Task: estimate the MGGAC result for monoclinic MnAu6Ag2 (C2/m) (-1.2% biaxial strain in the (100) plane).
Answer: density of states within about 0.2 eV of the Fermi level 0.268 states/eV per atom, spin polarisation near the Fermi level 2.40 % and largest spin moment on one atom 4.284 μB

Q: What does r²SCAN give for cubic manganese silicide (P2_13) (on the lattice of WSi)?
A: The density of states within about 0.2 eV of the Fermi level is 0.516 states/eV per atom, the spin polarisation near the Fermi level is -19.48 %, the shear modulus (Hill average) is 49.77 GPa, the Young's modulus (Hill average) is 91.27 GPa, the elastic constant C11 is 100.5 GPa and the elastic constant C12 is -11.10 GPa.

Q: What does MGGAC give for cubic SrCaFeH6 (F-43m)?
A: The mean electron mass is 1.25 electron masses.

Q: What does GGA-PBEsol give for cubic diyttrium trisulfide (Ia-3)?
A: The volume is 25 Å³ per atom.
In experiments on Y2S3 (P21/m), the volume is 23.57 Å³/atom (293 K, diffraction).

Q: What does r²SCAN give for PbN3I (P21/m)?
A: The density is 6.016 g/cm³, the mean distance to the nearest neighbour is 1.892 Å, the lattice constant a is 5.824 Å, the lattice constant b is 4.596 Å, the lattice constant c is 8.008 Å and the β of the conventional cell is 104.4 °.

Task: estimate the rev-vdW-DF2 result for molybdic anhydride-II (+3% uniaxial strain along [100], other dimensions held).
Answer: energy relative to the unstrained cell 4.233 meV/atom and uniaxial stress, positive in tension 3.599 GPa

Task: estimate the r²SCAN result for rhombohedral Nb2Os3Sn2 (R3m) (-1% uniaxial strain along [0001]).
Answer: lattice constant a 4.479 Å, lattice constant c 21.48 Å, density 13.27 g/cm³, mean distance to the nearest neighbour 2.674 Å, shortest distance from Sn to its first shell of neighbours 2.651 Å and longest distance from Sn to its first shell of neighbours 3.305 Å

Task: estimate the HSE result for trigonal CoNi3Sn2 (P-3m1) (-2.4% biaxial strain in the (0001) plane).
Answer: computed band gap 0.0 eV

Q: What does HSE give for hexagonal Hf3Ti3CoSeS (P-6) (remark: without LO-TO splitting)?
A: The top optical phonon is 306 cm⁻¹.

Q: What does r²SCAN give for monoclinic In4SiO8 (C2/m) (at 8 GPa)?
A: The computed smallest direct gap is 2.139 eV.

Task: estimate the HSE result for monoclinic MgPb3S4 (C2/m) (-1% biaxial strain in the (001) plane).
Answer: mean electron mass 0.25 electron masses

Q: What does WC give for Rb2SrSn2S4 (C2/m)?
A: The hole mass (harmonic mean over directions) is 0.597 m_e.

Q: What does B3PW91 give for orthorhombic copper zinc tin sulphide (Fmm2)?
A: The computed band gap is 1.5 eV.

Task: estimate the GGA-PBEsol result for Pb5HgS6 (C2/m) (+1.6% biaxial strain in the (001) plane).
Answer: energy relative to the unstrained cell 2.652 meV/atom and mean in-plane stress, positive in tension 1.124 GPa

Q: What does r²SCAN give for triclinic Mg2MnN3 (P-1) (-2% uniaxial strain along [001])?
A: The net moment is 0.0 μB per atom.

Task: estimate the GGA-PBEsol result for cubic LiLuNiGe (F-43m).
Answer: energy of formation -0.6 eV per atom

Task: estimate the LDA result for Os4IrCoSi2 (P-4m2).
Answer: lowest optical phonon at the zone centre (negative if imaginary) 47.34 cm⁻¹

Task: estimate the SevenNet-l3i5 (machine-learned potential) result for tetragonal Li4RhO4 (I4/m).
Answer: elastic constant C44 24.32 GPa, Poisson's ratio (Hill average) 0.320, longitudinal speed of sound in a polycrystal 5.073 km/s, transverse speed of sound in a polycrystal 2.609 km/s and elastic Debye temperature 393.7 K

Q: What does LDA give for orthorhombic Zn4InPbSi2As8 (Amm2) (+2% uniaxial strain along [010])?
A: The density of states within about 0.4 eV of the Fermi level is 0.320 states/eV per atom.

Task: estimate the PBEsol+SOC result for hexagonal yttrium diboride (P6/mmm) (on the lattice of NpB2).
Answer: density of states within about 0.4 eV of the Fermi level 0.491 states/eV per atom

Q: What does HSE give for monoclinic ordered In0.5Al0.5S (Cm) (on the lattice of InAlSe2)?
A: The computed band gap is 2.1 eV.

Task: estimate the PET-OMat-S (machine-learned potential) result for FeCo3Ag (Cmcm).
Answer: energy of formation 0.2 eV per atom

Task: estimate the GGA-PBEsol result for tetragonal Co2CuIn2 (I4/mmm) (-2.4% uniaxial strain along [100]).
Answer: lattice constant c 16.60 Å, density 9.371 g/cm³, mean distance to the nearest neighbour 2.606 Å, shortest distance from Co to its first shell of neighbours 2.418 Å, longest distance from Co to its first shell of neighbours 3.015 Å and mean transverse strain 1.123 %

Task: estimate the r²SCAN result for tetragonal In2GaPAs2 (I-4m2).
Answer: bulk modulus 65 GPa

Task: estimate the PBEsol+DMFT result for hexagonal BaPdO3 (P6_3/mmc).
Answer: computed band gap 2.6 eV

Q: What does r²SCAN give for Pt7Pd (Fm-3m) (at 6 GPa)?
A: The lattice constant a is 7.819 Å, the density is 20.46 g/cm³, the mean distance to the nearest neighbour is 2.764 Å, the shortest distance from Pd to its first shell of neighbours is 2.764 Å, the longest distance from Pd to its first shell of neighbours is 2.764 Å and the change in volume is -2.140 %.

Q: What does PBEsol+U give for α-manganous sulfate?
A: The net moment is 0.8 μB per atom.

Task: estimate the HSE result for GeSiC2 (R3m) (at 3 GPa).
Answer: density of states within about 0.2 eV of the Fermi level 0.144 states/eV per atom

Task: estimate the RPA@r²SCAN result for monoclinic magnesium metagermanate (P2_1/m).
Answer: energy of formation -2.4 eV per atom
Experiment gives MgGeO3 (phase not stated) a formation enthalpy of -1208.3 kJ/mol (298 K).

Q: What does GGA-PBEsol give for Cr3Si (Fm-3m)?
A: The volume is 11 Å³ per atom.
Measurements on Cr3Si (Pm-3n) find a volume of 11.81 Å³/atom (diffraction).

Q: What does LDA give for monoclinic C4OS5 (Pc) (at 4 GPa)?
A: The hole mass (harmonic mean over directions) is 1.355 m_e.

Q: What does r²SCAN give for Au9CuAg2 (Cmmm) (at 16 GPa) (remark: doubtful)?
A: The lattice constant a is 3.918 Å and the longest distance from Cu to its first shell of neighbours is 2.777 Å.